PET-OMat-S (machine-learned potential) run on tetragonal magnesium sulphide (MgS) (space group P42/mnm, tetragonal), under an applied pressure of 2 GPa finished: cell volume per atom = 23.2 Å^3/atom; vs observed: MgS (Fm-3m) at ambient pressure: volume = 17.61 Å³/atom (diffraction)
PBEsol run on Pb3SeTe2 (space group Immm), -1% biaxial strain in the (001) plane finished: calculated minimum vertical band gap = 0.330 eV
r2SCAN run on tetragonal CdPbAs2 (space group I-42d, tetragonal) (remark: without LO-TO splitting) finished: maximum zone-center phonon frequency (no LO-TO splitting) = 199 1/cm
PET-OMat-S (machine-learned potential) run on tetragonal Nb8Au (space group I4/mmm, tetragonal) (remark: without LO-TO splitting) finished: maximum zone-center phonon frequency (no LO-TO splitting) = 217 1/cm
r²SCANh run on Li2MgZnH6 (space group R3), at 12 GPa finished: calculated minimum vertical band gap = 4.664 eV
rVV10 run on trigonal HfZr2S6 (space group P-31m, trigonal) finished: E_form = -1.70 eV atom⁻¹
r2SCAN run on ZrMoZn4 (space group F-43m), +1% biaxial strain in the (111) plane finished: a = 7.136 Å, crystal density = 8.205 g/cm^3, mean nearest-neighbour (NN) spacing = 2.644 Å, shortest Zn–X distance (X in the first shell) = 2.495 Å, longest Zn bond length in the first coordination shell = 2.554 Å, out-of-plane strain ε⊥ for the (111) orientation = -0.653 %
r²SCANh run on 2H-tungsten diselenide, biaxial ε∥ = +1.5%, (0001) plane finished: calculated electronic band gap = 1.47 eV; vs observed: unstrained WSe2 (2H, P63/mmc): band gap = 1.2 eV
r2SCAN run on trigonal ordered K0.5Na0.5ZnAs (space group P-3m1, trigonal) finished: CBM effective mass = 0.09 m0
optB86b-vdW run on Sr4SnTe5 (space group I4/mmm) finished: calculated minimum vertical band gap = 0.920 eV
PBEsol run on orthorhombic SrCu2O3 (space group Pmmn, orthorhombic), -1.5% uniaxial deformation along [001] (remark: without LO-TO splitting) finished: maximum zone-center phonon frequency (no LO-TO splitting) = 615 1/cm
PBEsol+DMFT run on Hf2WPd (space group P4/mmm) finished: calculated electronic band gap = 0.00 eV
r2SCAN run on hexagonal Ir7Ru (space group P-6m2, hexagonal) finished: electronic DOS in a window of about ±0.4 eV centered on the Fermi energy = 1.124 states/eV per atom, polycrystalline shear modulus in the Voigt-Reuss-Hill approximation = 156.5 GPa, polycrystalline Young's modulus (Hill) = 411.8 GPa, ω_max(Γ) of the simulation cell = 212.9 1/cm, enthalpy of mixing ΔH_mix with respect to pure P63/mmc ruthenium and P63/mmc iridium = -30.68 meV atom⁻¹, Voigt-Reuss-Hill Poisson ratio ν_VRH = 0.316
r²SCAN+rVV10 run on V5Pb (space group Cmmm) finished: electronic DOS in a window of about ±0.2 eV centered on the Fermi energy = 0.849 states/eV per atom
PBEsol run on monoclinic MgBe2S3 (space group Cc, monoclinic) finished: Debye temperature from elastic constants = 537.3 K
HSE06 run on tetragonal Ti3ReAu2 (space group P4/mmm, tetragonal) finished: E_form = -0.49 eV atom⁻¹